When L12 LuPt3 (space group Pm-3m, #221) is calculated with BLYP, the magnetic moment is 0.00 μB/atom.
When beta-Ga2O3 (space group C2/m) is calculated with r2SCAN+D4, the static dielectric constant ε_0 is 10.9. Experimentally, it has a static permittivity of 10 (β, monoclinic).
When CaO6V2 (space group C2/m, #12) is calculated with B3LYP (remark: it relaxed far from the starting structure), the theoretical electronic band gap is 4.74 eV.
We ran r2SCANh on szomolnokite (FeSO4·H2O) and found that its theoretical electronic band gap is 3.11 eV.
We ran MS2 on Ru2Si2U (space group I4/mmm, #139) (remark: in its own antiferromagnetic order) and found that its magnetic moment is 0.00 μB/atom.
We ran HSE06 hybrid DFT on GeP4Rb4S12 (space group C2/c, #15) and found that its a is 12.849 Å, its b is 8.374 Å, its lattice parameter c is 24.066 Å and its unit-cell angle β is 101.89 °.
We ran revPBE+D3 on K3SmGa3B12S12I (space group P6322) and found that its formation energy per atom is -0.85 eV/atom.
We ran GGA-PBEsol on BaFeSi4O10 (space group P4/ncc) and found that its theoretical electronic band gap is 1.12 eV.
We ran vdW-DF-cx on BaMnO3 (space group P63mc) and found that its volume is 13.2 A^3/atom. In the lab, BaMnO3 (P63/mmc) shows a volume of 13.03 Å³/atom (diffraction).
When zinc-blende CdS is calculated with vdW-DF2, the modulus of elasticity in shear (isotropic) is 15.2 GPa, the E_iso is 41.1 GPa, the polycrystalline Poisson's ratio ν is 0.352, the elastic stiffness coefficient c11 is 57.5 GPa, the elastic stiffness coefficient c12 is 40.6 GPa and the elastic stiffness coefficient c13 is 40.6 GPa. In experiments on CdS (P63mc), the Young's modulus is 41 GPa (polycrystal, 298 K). In experiments on CdS (hexagonal, P63mc), the shear modulus is 15 GPa (293 K, polycrystal average from single-crystal data) and the Poisson's ratio is 0.38 (polycrystal, 293 K).
When cubic Laves phase GdPt2 is calculated with rVV10, the a is 7.797 Å. Measurements on GdPt2 (Fd-3m) find a = 7.577 Å (C15 Cu2Mg type).
We ran HSE06+D3 on Ba3InS4Cl (space group I4/mcm) and found that its volume is 26.8 A^3/atom. Experiment gives Ba3InS4Cl (I4/mcm) a volume of 27.93 Å³/atom (296 K, diffraction).
When NiO6Ta2 (space group P42/mnm, #136) is calculated with revPBE+D3 (remark: D3 may have made this false; of the electrons alone, at long wavelengths), the refractive index is 2.55 and the birefringence magnitude is 0.0674.
When Heusler GaNi2V is calculated with revPBE+D3, the a is 5.702 Å. Measurements on it find a = 5.806 Å (diffraction).
When BaSn5 (space group P6/mmm, #191) is calculated with r2SCAN meta-GGA, the a is 5.395 Å and the lattice parameter c is 7.233 Å. As measured, it has a = 5.368, c = 7.097 Å (hexagonal, AlB2-derived variant, 300 K, powder x-ray diffraction with Si internal standard).
We ran revTPSS on monoclinic NiP2 and found that its a is 6.281 Å, its b is 5.595 Å, its lattice parameter c is 5.595 Å and its unit-cell angle β is 120.48 °. Experiment gives it a = 6.374, b = 5.616, c = 5.629 Å (single crystal, 100 K, single-crystal X-ray diffraction, on the paper's own axes).
We ran HSE06+D3 on CdCl2-type Cl2Ni (space group R-3m, #166) (remark: D3 may have made this false; of the electrons alone, at long wavelengths) and found that its refractive index is 1.90 and its birefringence magnitude is 0.225.
When Eu3Fe5O12 garnet is calculated with BLYP, the formation energy per atom is -2.08 eV/atom.
We ran GGA-PBE on half-Heusler MnNiSb (space group F-43m) and found that its magnetic moment is 1.33 μB/atom. When it is measured, the saturation moment per atom is 1.317 μB (half-Heusler, MgAgAs-type C1b, single crystal, 2 K, SQUID-VSM magnetometry).
When 1T-PtS2 is calculated with r2SCAN+D4 (remark: without LO-TO splitting), the maximum zone-center phonon frequency (no LO-TO splitting) is 344 cm-1. In the lab, PtS2 (P-3m1) shows a highest zone-centre phonon of 343 cm⁻¹ (film, Raman).
When β-BMn is calculated with B3LYP, the a is 5.668 Å, the b is 2.961 Å and the lattice parameter c is 4.149 Å. In experiments on it, a = 5.563, b = 2.977, c = 4.147 Å (300 K, diffraction, on the paper's own axes).
When Mn2O4Si (space group Pnma, #62) is calculated with r2SCAN meta-GGA, the formation energy per atom is -2.42 eV/atom. Experimentally, it has a formation enthalpy of -1730.5 kJ/mol (298 K).
When delafossite CrCuO2 is calculated with BEEF-vdW, the incompressibility is 142 GPa. Experiment gives it a bulk modulus of 156 GPa (delafossite, powder, 298 K, 3rd-order Birch-Murnaghan fit, high-pressure XRD).
When Cs2HgSe2 (space group Pbam, #55) is calculated with r2SCANh, the theoretical min. direct gap is 2.88 eV. As measured, it has an optical gap of 3.0 eV (at an unstated temperature, by diffuse reflectance, on a powder).
We ran GGA-PBEsol on K2Ce(PO4)2 (space group I41/amd) and found that its formation energy per atom is -2.63 eV/atom.
When delta-Ni2Si is calculated with r2SCAN meta-GGA, the modulus of elasticity in shear (isotropic) is 72.1 GPa, the E_iso is 194 GPa, the polycrystalline Poisson's ratio ν is 0.349, the elastic stiffness coefficient c11 is 251 GPa, the elastic stiffness coefficient c12 is 163 GPa and the elastic stiffness coefficient c13 is 156 GPa. Experimentally, it has a Young's modulus of 160.88 GPa.
We ran GGA-PBEsol on Ba2Cu3O7Y (space group Pmmm, #47) and found that its incompressibility is 132 GPa. In experiments on Ba2Cu3O7Y (Pmmm), the bulk modulus is 114.8 GPa (single crystal, high-pressure X-ray diffraction).
We ran HSE06+D3 on rutile F2Mg (space group P42/mnm, #136) and found that its volume is 10.7 A^3/atom. Measurements on F2Mg (P42/mnm) find a volume of 10.73 Å³/atom (diffraction).
When B4Nd (space group P4/mbm, #127) is calculated with HSE06+D3, the volume is 10.4 A^3/atom. Experiment gives it a volume of 10.56 Å³/atom (diffraction).
When Sr(OH)2 (space group Pnma) is calculated with HSE06+D3, the formation energy per atom is -1.97 eV/atom. Experiment gives it a formation enthalpy of -1.989 eV/atom (298 K).
When GeO4Zn2 (space group R-3, #148) is calculated with rVV10, the volume is 13.9 A^3/atom. As measured, it has a volume of 13.41 Å³/atom (diffraction).
When ordered scheelite-type Bi3FeMo2O12 is calculated with DFT-LDA, the theoretical electronic band gap is 1.06 eV.